First-principles data

* L12 FePt3 (Pm-3m, cubic): LDA (remark: not the ground state) electronic DOS in a window of about ±0.2 eV centered on the Fermi energy 1.262 states/eV per atom, ⟨v_F⟩ 2.884 10⁵ m/s, spin polarisation of the electronic states near the Fermi level -37.66 %, maximum spin magnetic moment on a single atom 3.140 μB; vs experiment: ordered moment = 3.3 μB (Cu3Au type, for Fe, atomically ordered, neutron diffraction)
* Ca2CuO2Cl2 (I4/mmm), +1% biaxial strain in the (001) plane: LDA (remark: doubtful) strain component in the direction normal to (001) -0.945 %
* tetragonal Ir2GdKS6 (P4/mmm, tetragonal): PBE cell parameter a 4.600 Å, c-axis lattice parameter 9.667 Å, mass per unit volume 6.275 g cm⁻³, nearest-neighbor distance averaged over all atoms 2.516 Å
* InAlNSb (Cm): optB86b-vdW electronic DOS in a window of about ±0.2 eV centered on the Fermi energy 0.256 states/eV per atom
* Ge4S2TeSe (Pm): r2SCAN electron effective mass 0.27 m0
* Mn2CuCoGe2 (P-6m2), +1.6% uniaxial strain along [1-100], other dimensions held: PBE electronic DOS in a window of about ±0.2 eV centered on the Fermi energy 0.728 states/eV per atom, spin polarisation of the electronic states near the Fermi level -15.01 %, maximum spin magnetic moment on a single atom 2.933 μB, energy relative to the unstrained structure 1.998 meV atom⁻¹, longitudinal stress in uniaxial tension (+) or compression (−) 3.502 GPa
* Al4As3Sb (Pmm2), -2.4% biaxial strain in the (100) plane: GFN1-xTB (tight binding) mean atomic volume 22.0 Å³ per atom
* monoclinic SnSiO4 (P21, monoclinic): SevenNet-0 (machine-learned potential) bulk modulus 12 GPa
* 4H-BaRuO3 (P63/mmc): PBE mean atomic volume 14.1 Å³ per atom; vs experiment: BaRuO3 (R-3m): volume = 13.78 Å³/atom (diffraction)
* β-nickel monoaluminide, -1% equibiaxial strain in (001): revPBE electronic DOS in a window of about ±0.2 eV centered on the Fermi energy 0.429 states/eV per atom, ⟨v_F⟩ 7.135 10⁵ m/s
* TiVO4 (P21/c), +1.5% biaxial strain in the (001) plane: LDA maximum spin magnetic moment on a single atom 0.803 μB, energy relative to the unstrained structure 5.145 meV atom⁻¹, average in-plane stress (tensile positive) 5.960 GPa
* rhombohedral AgLi4F5 (R-3m, rhombohedral), +2% equibiaxial strain in (0001): PBE strain component in the direction normal to (0001) -0.973 %